Calculated properties

Task: estimate the rev-vdW-DF2 result for KAlS2 (potassium aluminum sulfide) in I-42d, tetragonal.
Answer: elastic constant C33 30.90 GPa, elastic constant C44 18.96 GPa, Poisson's ratio (Hill average) 0.333, longitudinal speed of sound in a polycrystal 4.885 km/s, transverse speed of sound in a polycrystal 2.446 km/s and elastic Debye temperature 280.3 K

Q: What does r2SCAN give for CsYSSe in R3m, rhombohedral?
A: The density is 4.468 g/cm³, the mean distance to the nearest neighbour is 2.992 Å, the lattice constant a is 4.153 Å, the lattice constant c is 24.84 Å and the mean distance from the Y site to its 6 nearest neighbours is 2.839 Å.

Q: What does LDA give for chromium dioxide (CrO2) in Fm-3m, cubic (on the lattice of WO2) (remark: without LO-TO splitting)?
A: The highest zone-center phonon is 484 cm⁻¹.
When unstrained CrO2 (P42/mnm) is measured, the highest zone-centre phonon is 682 cm⁻¹ (polarized Raman spectroscopy).

Q: What does r2SCAN give for YCoSi (yttrium cobalt silicide) in P4/nmm, tetragonal?
A: The volume is 17.3 Å³ per atom.